Simulation summary

SCAN predicts that zincblende indium arsenide (under 4.5 GPa pressure) has a calculated minimum vertical band gap of 0.280 eV. Experiment gives InAs (cubic, F-43m) at ambient pressure a band gap of 0.36 eV (300 K).
GW (G₀W₀@PBE) gives hexagonal sodium antimonide (#194) a calculated minimum vertical band gap of 1.019 eV. Experiment gives it a band gap of 1.1 eV (hexagonal, Na3As type, n-type).
PBE+D3(BJ) predicts that MgZnO₂ (#156) ((0001) plane strained biaxially by -1%) has a calculated minimum vertical band gap of 1.808 eV. As measured, MgZnO2 (alloy, P63mc) has a band gap of 4.5 eV (film).
HSE06@PBE predicts that layered lithium niobite ((0001) plane strained biaxially by -1.5%) has a calculated minimum vertical band gap of 2.552 eV.
PBE+D4 predicts that Föppl-structure lithium peroxide has a calculated minimum vertical band gap of 2.265 eV. As measured, it has an optical gap of 3.0 eV (powder, 295 K, UV/Vis diffuse reflectance).
B3LYP predicts that ScInAl₂N₄ (#99) has a calculated minimum vertical band gap of 2.350 eV.
DFT-PBEsol gives wurtzite AlN (P63mc) a calculated minimum vertical band gap of 4.080 eV. As measured, AlN (P63mc) has a band gap of 6.28 eV.
GW (G₀W₀@PBE) predicts that zinc-blende AlAs (F-43m) (+1% uniaxial strain along [111], other dimensions held) has a calculated minimum vertical band gap of 2.865 eV. Experiment gives unstrained AlAs (zinc blende, F-43m) a smallest direct gap of 3.03 eV (300 K).